Calculated properties

CsCuAu<sub>2</sub>S<sub>2</sub> [P-31m, #162] was studied in r2SCAN+rVV10, where its volume equals 27.2 Å³/atom.
Within r²SCAN, ErCoGa<sub>2</sub> [Cmcm, #63] is found to have a volume of 16.6 Å³/atom.
Within r²SCAN, ZrCo2SiC [Cmcm] is found to have a volume of 12.0 Å³/atom.
Within r²SCAN, rhombohedral Na3ErF6 [R3, No. 146] is found to have a volume of 14.1 Å³/atom.
Within r²SCAN, Ag<sub>2</sub>InAlTe<sub>4</sub> [I-4, #82] is found to have a volume of 32.4 Å³/atom.
Within r2SCAN+rVV10, cotunnite-type SrCl<sub>2</sub> is found to have a volume of 25.3 Å³/atom. As measured, SrCl2 (Fm-3m) has a volume of 28.30 Å³/atom (diffraction).
Within r²SCAN, LaTaC<sub>2</sub> [P4/nmm, #129] is found to have a volume of 16.5 Å³/atom.
Within r2SCAN+rVV10, TlOCl [Pmmn, #59] is found to have a volume of 20.9 Å³/atom.
Heusler Rh2CuSn [Fm-3m] was studied in PBEsol, where its volume equals 14.4 Å³/atom. Measurements on it find a volume of 14.51 Å³/atom (diffraction).
EuSi<sub>2</sub>F [R-3m, #166] was studied in r²SCAN, where its volume equals 19.6 Å³/atom.
CuTaRe<sub>2</sub>S<sub>4</sub> [P-1, #2] was studied in r²SCAN, where its volume equals 17.2 Å³/atom.
Within PBE, AcPt [Pm-3m, #221] is found to have a volume of 27.2 Å³/atom.
LaIrSi [I4<sub>1</sub>md, #109] was studied in r²SCAN, where its volume equals 21.8 Å³/atom. Experimentally, LaIrSi (P213) has a volume of 21.47 Å³/atom (diffraction).
Within r²SCAN, Ta<sub>2</sub>S [P4/nmm, #129] is found to have a volume of 17.4 Å³/atom. In the lab, Ta2S (Pbcm) shows a volume of 17.35 Å³/atom (diffraction).
TaOF<sub>3</sub> [Immm, #71] (nonmagnetic calculation) was studied in r2SCAN+rVV10, where its volume equals 12.6 Å³/atom.
Cu<sub>4</sub>Zn<sub>4</sub>Sc<sub>2</sub>S<sub>9</sub> [P3m1, #156] was studied in r²SCAN, where its volume equals 18.4 Å³/atom.
Within r²SCAN, MgCo<sub>2</sub>SiC [Cmcm, #63] is found to have a volume of 11.8 Å³/atom.
CsRh<sub>2</sub>As<sub>2</sub> [I4/mmm, #139] was studied in r2SCAN+rVV10, where its volume equals 23.4 Å³/atom.
Within r2SCAN+rVV10, SrSn<sub>3</sub>S<sub>4</sub> [P2<sub>1</sub>, #4] is found to have a volume of 25.2 Å³/atom.
PbHg<sub>3</sub>Si<sub>2</sub>F<sub>18</sub> [P-3, #147] was studied in HSE06+D3, where its volume equals 13.7 Å³/atom.
Within r2SCAN+rVV10, CsTlF<sub>2</sub> [P2<sub>1</sub>/c, #14] is found to have a volume of 23.9 Å³/atom.
AuGa [Pnma, #62] was studied in PBEsol, where its volume equals 17.4 Å³/atom. In the lab, AuGa (Pnma) shows a volume of 17.14 Å³/atom (diffraction).
Within r²SCAN, famatinite Cu<sub>3</sub>SbS<sub>4</sub> [I-42m, #121] is found to have a volume of 19.4 Å³/atom. In the lab, Cu3SbS4 (I-42m) shows a volume of 19.55 Å³/atom (diffraction).
AsClF4 [P1] was studied in r2SCAN+rVV10, where its volume equals 17.9 Å³/atom.
Within r2SCAN+rVV10, NaLiPt<sub>2</sub>Al<sub>2</sub> [P-3m1, #164] is found to have a volume of 14.9 Å³/atom.
YRhSb [F-43m] was studied in r²SCAN, where its volume equals 23.1 Å³/atom.
Ba<sub>2</sub>P<sub>2</sub>Se<sub>6</sub> [P2<sub>1</sub>/c, #14] was studied in r2SCAN+rVV10, where its volume equals 28.6 Å³/atom. Measurements on it find a volume of 28.68 Å³/atom (diffraction).
Within r²SCAN, MgIrGa<sub>3</sub> [Pm-3m, #221] is found to have a volume of 15.9 Å³/atom.
Within r²SCAN, Ti5CuSb2 [I4/mcm] is found to have a volume of 17.3 Å³/atom.
PbCuI<sub>3</sub> [P-3m1, #164] was studied in r2SCAN+rVV10, where its volume equals 35.3 Å³/atom.
HfIr3B4 [P63/m] was studied in r²SCAN, where its volume equals 10.9 Å³/atom. When it is measured, the volume is 10.75 Å³/atom (diffraction).
Pb5Sn4Te10 [R-3m] was studied in r²SCAN, where its volume equals 33.8 Å³/atom.